{"compound": "BaMg2Se3", "space_group": "Immm", "method": "r2SCAN+rVV10", "magnetization M [μB per atom]": 0.00}
{"compound": "Rb2Mg2W3O12", "space_group": "P213", "method": "r2SCAN meta-GGA", "cell volume per atom [A^3/atom]": 16.7, "measured": "volume = 16.42 Å³/atom (296 K, diffraction)"}
{"compound": "CaCd2As2", "space_group": "P-3m1", "system": "temperature: 300", "method": "Boltzmann equation in r2SCAN+rVV10", "mean phonon thermal conductivity κ_ph at room temperature calculated using r2SCAN with van der Waals corrections [W/mK]": 2.76}
{"compound": "LiNbO3-type MgTiO3", "space_group": "R3c", "method": "HSE06 hybrid DFT", "cell volume per atom [A^3/atom]": 10.1, "measured": "MgTiO3 (R-3): volume = 10.25 Å³/atom (diffraction)"}
{"compound": "NaPaXe2Cl6", "space_group": "Fm-3m", "method": "r2SCAN+rVV10", "bulk modulus B [GPa]": 14}
{"compound": "KTlSn2O3", "space_group": "Cm", "method": "r2SCAN meta-GGA", "heat of formation [eV/atom]": -1.32}
{"compound": "RuRhSb2", "space_group": "P21/c", "system": "element: Sb", "method": "r2SCAN, harmonic", "1D u_rms(Sb) at 298 K (r2SCAN) [Å]": 0.064}
{"compound": "Rb2CdIn4As", "space_group": "P4mm", "method": "r2SCAN+rVV10, from the Fermi surface", "average plasma frequency ω_p [eV]": 3.45}
{"compound": "beta-LiAl", "space_group": "Fd-3m", "method": "phonons alone in PBEsol, at 300 K", "electronic mean free path ℓ at room temperature [nm]": 12.2}
{"compound": "CsCaPd2H4", "space_group": "P4/mmm", "method": "phonons alone in r2SCAN, at 300 K", "electron MFP at room temperature from r²SCAN [nm]": 29.2}
{"compound": "K2TiO3", "space_group": "Pna21", "method": "r2SCAN+rVV10", "hydrostatic charge constant (d_h) [pC/N]": 2.0, "minimum principal piezoelectric strain coefficient for a field along the polar axis [pC/N]": -4.9, "largest shear component of the piezoelectric tensor d_ij [pC/N]": 11.9, "maximum thickness-shear electromechanical coupling coefficient k² [%]": 4.1}
{"compound": "zinc-blende AlAs", "space_group": "F-43m", "method": "G0W0@r2SCAN", "minimum direct gap from r²SCAN-based G₀W₀ [eV]": 3.28, "energy of the minimum direct gap above E_g in r²SCAN-based G₀W₀ [eV]": 0.77, "measured": "smallest direct gap = 3.14 eV (zincblende, 300 K, transmission)"}